Simulation summary

formula & space group & case & theory & remark & result & measured \\
\hline
AlAs & - & - & BLYP & - & elastic constant C33 98.9 GPa; elastic constant C44 52.1 GPa; elastic constant C66 52.1 GPa & C44 57 GPa (zincblende, 298 K) \\
geikielite (MgTiO$_{3}$) & - & - & revPBE & - & volume 11 Å³/atom & volume 10.26 Å³/atom (diffraction) \\
alpha-AgGaO$_{2}$ & R$\bar{3}$m, no. 166 & - & PBE+D3 & - & elastic constant C33 413 GPa; elastic constant C44 14.3 GPa; elastic constant C66 75.6 GPa & - \\
stannite Cu2ZnGeSe4 & I-42m & - & r²SCAN+D4 & - & energy of formation -0.4 eV/atom & - \\
Cs$_{2}$MgGe$_{3}$Se$_{8}$ & P2$_{1}$2$_{1}$2$_{1}$, no. 19 & - & RPBE & it relaxed far from the starting structure & volume 40 Å³/atom & volume 30.95 Å³/atom (293 K, diffraction) \\
rock-salt LiCl & Fm$\bar{3}$m, no. 225 & geometry: r2SCAN & QSGW with the vertex & - & calculated least direct gap 9.67 eV & band gap 9.5 eV (NaCl structure, approximate value) \\
BaCrO4 & Pnma & - & B3LYP & - & calculated least direct gap 4.80 eV & band gap 2.63 eV \\
MgFe2O4 & Imma & - & PBE0 & - & isotropic shear modulus 86.3 GPa; isotropic Young's modulus 224 GPa; isotropic Poisson's ratio 0.300 & MgFe2O4 (alloy, Fd-3m): shear modulus 80.1 GPa (ultrasonics at 300 MPa) \\